Calculated properties

crystal	symmetry	functional	result	observed
La3NiPt	P21/m	r2SCAN meta-GGA	saturation magnetic polarisation Js 0.009 T; spin polarisation at the Fermi level 13 %	-
Fr2KGdCl6	Fm-3m	r²SCAN+rVV10	saturation magnetic polarisation Js 0.23 T	-
MgTi2O4	P1	r²SCAN+U	saturation magnetic polarisation Js 0.075 T	-
Tl2Ac2PaS6	C2/m	r²SCAN+rVV10	saturation magnetic polarisation Js 0.033 T	-
In2RhZr6	P-62m	r2SCAN meta-GGA	saturation magnetic polarisation Js 0.077 T; spin polarisation at the Fermi level -15 %	-
Ce5Hf2O12	C2/m	r²SCAN+U	saturation magnetic polarisation Js 0.16 T; spin polarisation at the Fermi level 100 %	-
Ga4Mn3Ni9	P4/mmm	r2SCAN meta-GGA	saturation magnetic polarisation Js 0.95 T; spin polarisation at the Fermi level 0.0 %	-
quaternary Heusler CoFeMnSi	-	r2SCAN meta-GGA	saturation magnetic polarisation Js 1.64 T; spin polarisation at the Fermi level -26 %	saturation moment per atom 1.025 μB (5 K, SQUID magnetometry)
CrMn2Ni	P4/mmm	r2SCAN meta-GGA	saturation magnetic polarisation Js 1.20 T; spin polarisation at the Fermi level -11 %	-
Ti6FeSb2	P-62m	r2SCAN meta-GGA	saturation magnetic polarisation Js 0.057 T; spin polarisation at the Fermi level -11 %	-
O12Pu3Rb4Y	I4/mmm	r2SCAN meta-GGA	saturation magnetic polarisation Js 0.18 T	-
ordered Ni7Ga0.5Al0.5	P4/mmm	r2SCAN meta-GGA	saturation magnetic polarisation Js 0.56 T; spin polarisation at the Fermi level -71 %	-
AgNi6Sc12	Im-3	r2SCAN meta-GGA	saturation magnetic polarisation Js 0.11 T; spin polarisation at the Fermi level -26 %	-
KLi2Np3S8	R3m	r²SCAN+rVV10	saturation magnetic polarisation Js 0.27 T	-
Br6GdIn2Na	C2	r²SCAN+rVV10	saturation magnetic polarisation Js 0.23 T	-
F5KNiRh	Imma	r²SCAN+U	saturation magnetic polarisation Js 0.041 T; spin polarisation at the Fermi level -85 %	-
Ga3GeTi12	Pmmm	r2SCAN meta-GGA	saturation magnetic polarisation Js 0.060 T; spin polarisation at the Fermi level 14 %	-
B2 plutonium monotelluride	-	r²SCAN+rVV10	saturation magnetic polarisation Js 1.27 T; spin polarisation at the Fermi level 100 %	-
Li2Na3O6U	C2/m	r2SCAN meta-GGA	saturation magnetic polarisation Js 0.085 T; spin polarisation at the Fermi level -98 %	-
AgF12P2	P-1	r²SCAN+rVV10	saturation magnetic polarisation Js 0.066 T	-
Cu3F12LaTl2	P-1	r²SCAN+U	saturation magnetic polarisation Js 0.088 T	-
C12H25Cl3CuN4	R3	r²SCAN+rVV10	saturation magnetic polarisation Js 0.031 T	-
Cl8MnPuTl2	P-1	r²SCAN+U	saturation magnetic polarisation Js 0.28 T	-
Fe2NbO24P6V3	P1	r²SCAN+U	saturation magnetic polarisation Js 0.052 T	-